Task: estimate the HSE06 result for Cu2ZnSnS4 (P-42m).
Answer: computed band gap 0.98 eV

Q: What does r2SCAN give for CaZrF6 (R-3) (remark: without LO-TO splitting)?
A: The top zone-centre optical mode is 628 cm⁻¹.
In experiments on CaZrF6 (Fm-3m), the highest zone-centre phonon is 637 cm⁻¹ (powder, 295 K, micro-Raman).

Q: What does r2SCAN give for Pt3HgO6 (Cmmm)?
A: The computed smallest valence-to-conduction band gap at the same k-point is 0.397 eV.

Q: What does r2SCAN give for GaSc4InN6 (P3m1)?
A: The formation energy is -1.46 eV/atom.

Task: estimate the r2SCANh result for PbCdSSe (P3m1) (cell parameters taken from PbHgSSe).
Answer: computed band gap 2.16 eV

Q: What does WC give for Ca3Cu2Zn2P4 (P-3m1) (-4.5% [0001] uniaxial strain)?
A: The strain energy is 12.13 meV atom⁻¹ and the applied uniaxial stress (σ > 0 for tension) is -4.693 GPa.

Q: What does r2SCAN give for BaZnNiGa (R3m)?
A: The volume is 22.9 Å3/atom.

Task: estimate the r2SCAN-L result for Ti3NiPd2Ge3 (Amm2).
Answer: average DOS within approximately ±0.4 eV of the Fermi level 0.660 states/eV per atom and ΔE_mix vs. P-62m TiPdGe and P-62m TiNiGe 2.610 meV atom⁻¹

Task: estimate the vdW-DF-C09 result for BaMgIn3 (I-4m2).
Answer: average DOS within approximately ±0.2 eV of the Fermi level 0.320 states/eV per atom

Q: What does r2SCAN give for AgZn2AlSe2S2 (Fmm2)?
A: The reciprocal of the direction-averaged inverse hole effective mass is 0.931 m0, the largest normal-mode wavenumber at the simulation cell's Brillouin-zone center is 418.7 cm⁻¹ and the ΔE_mix vs. I-42m AgZn2AlSe4 and I-42m AgZn2AlS4 is 7.535 meV atom⁻¹.

Task: estimate the LDA result for TiNbWAl (P4mm) (under an applied pressure of 2.5 GPa).
Answer: average DOS within approximately ±0.2 eV of the Fermi level 0.530 states/eV per atom and mean Fermi speed 2.941 10⁵ m/s

Task: estimate the r2SCAN0 result for Mg3BN3 (P4/mmm).
Answer: computed smallest valence-to-conduction band gap at the same k-point 2.524 eV